First-principles data

LaCuOSe (#129) (+2% axial strain in the [100] direction) was studied in LDA, where its computed smallest direct gap equals 1.498 eV. In the lab, unstrained LaCuOSe (P4/nmm) shows a band gap of 2.8 eV (direct).
La3Ti2AlO9 (#123) ((100) in-plane biaxial strain of -1%) was studied in LDA, where its density of states within about 0.4 eV of the Fermi level equals 0.258 states/eV per atom.
Cu2TlSe2 (#139) was studied in PW91, where its volume equals 22 Å³/atom.
WMoN2 (#58) ((001) in-plane biaxial strain of +0.8%) was studied in PBE, where its longest distance from Mo to its first shell of neighbours equals 2.200 Å and its strain normal to the (001) plane equals -0.619 %.
MnAsTe3 (C2/m) was studied in rev-vdW-DF2, where its volume equals 27 Å³/atom.
NbReB (#69) (-1.5% axial strain in the [001] direction) was studied in SevenNet-l3i5 (machine-learned potential), where its volume equals 13 Å³/atom.
Within PBEsol, Mg3CdZn2S6 (P3m1) is found to have a hole mass (harmonic mean over directions) of 0.605 m_e, a shear modulus (Hill average) of 20.90 GPa, a Young's modulus (Hill average) of 56.57 GPa, an elastic constant C11 of 93.80 GPa and an elastic constant C12 of 52.72 GPa.
Within PBE, BaSrHf2O6 (#123) is found to have a lattice constant a of 5.912 Å, a lattice constant c of 4.178 Å, a density of 7.709 g/cm³, a mean distance to the nearest neighbour of 2.261 Å, a shortest distance from Sr to its first shell of neighbours of 2.938 Å and a longest distance from Sr to its first shell of neighbours of 2.956 Å.
Within PW91, an ultrathin sheet of NbMoS3Se (in-plane strain: +1%, biaxial) is found to have a density of states within about 0.2 eV of the Fermi level of 0.547 states/eV per atom.
Within HSE06@PBE, Al4Se3S (#156) is found to have a computed band gap of 1.8 eV.
Within LDA, fluorite-type CoSi2 ((110) in-plane biaxial strain of -0.8%) (remark: without LO-TO splitting) is found to have a highest zone-center phonon of 359 cm-1.
ZrMo2O8 (C2/c) was studied in vdW-DF-cx, where its volume equals 13 Å³/atom. As measured, it has a volume of 13.00 Å³/atom (diffraction).
Pb2MgF6 (#164) was studied in PET-MAD-S 1.6 (machine-learned potential), where its volume equals 15 Å³/atom.
HfNiSi (F-43m) (+0.75% uniaxial strain along [001]) was studied in PBEsol, where its energy relative to the unstrained cell equals 0.613 meV/atom and its uniaxial stress, positive in tension equals 1.750 GPa.
Within HSE06@PBE, Li2TaNbO6 (#146) (biaxially strained by +4.5% in the (0001) plane, cell otherwise fixed) is found to have a computed band gap of 5.9 eV.
low cristobalite (SiO2) was studied in PET-OMat-S (machine-learned potential) (remark: without LO-TO splitting), where its highest zone-center phonon equals 1176 cm-1. When it is measured, the highest zone-centre phonon is 1196 cm⁻¹ (powder, infrared spectroscopy).